Calculated properties

- AlGaIn2As4 (I-4, tetragonal): HSE06 calculated bandgap 1.18 eV
- NiY2As2 (P63/mmc, hexagonal), (10-13) surface plane, spin-restricted: r²SCAN surface formation energy 1.28 J/m2
- InZnMgAgTe4 (I-4, tetragonal): r2SCAN+rVV10 atomic volume 32.0 Å³ per atom
- TcVBiO6 (P1, triclinic): HSE06 formation enthalpy -1.71 eV/atom
- Cu2RhTi2Ge2Si2 (P4/nmm, tetragonal), compare: mixture: BEEF-vdW E_f (BEEF-vdW) -0.404 eV/atom, BEEF-vdW ensemble standard deviation of the formation energy 0.135 eV/atom, spread in the energy relative to the mixture of competing phases 29 meV atom⁻¹, fraction of the ensemble in which it is lower in energy than the mixture of competing phases 0.00 %
- BiZn3 (Pm-3m, cubic): r2SCAN+rVV10 atomic volume 19.3 Å³ per atom
- Pr2Co2Al (C2/c): r²SCAN bulk modulus B0 66 GPa
- ZrInSbO6 (P-31c, trigonal): r2SCAN+rVV10 atomic volume 12.2 Å³ per atom
- Pt5CrNb (Amm2, orthorhombic): r²SCAN maximum local magnetic moment 3.04 Bohr magnetons, magnetic polarization J 0.00 T, absolute value of the spin polarization at EF 2 %, E(lowest non-FM order) − E(FM) -364 meV per magnetic atom
- molybdenum tetrasulfide (P1, triclinic): r²SCAN electronic contribution to the dielectric constant from r2SCAN 7.15
- germanium oxide (Fd-3m, cubic): r²SCAN atomic volume 10.9 Å³ per atom [experiment: GeO2 (P42/mnm): volume = 9.26 Å³/atom (diffraction)]
- W2In2O5 (P21/c, monoclinic): r²SCAN (remark: the magnetic order is undecided) maximum local magnetic moment 0.08 Bohr magnetons, magnetic polarization J 0.01 T, absolute value of the spin polarization at EF 18 %
- BiNi2Mg (P3, trigonal), spin-restricted: r2SCAN+rVV10 calculated bandgap 0.00 eV
- HfLi2TeO6 (R3, rhombohedral): r2SCAN+rVV10 ρ 6.17 g/cm^3, E_hull (compound itself excluded from the hull) 79 meV atom⁻¹, atomisation energy per atom 5.25 eV/atom
- Sr2Ge2Si (Pmmn, orthorhombic): r²SCAN atomic volume 27.9 Å³ per atom
- CdCuSi3As5 (Pca21, orthorhombic): r2SCAN+rVV10 formation enthalpy -0.12 eV/atom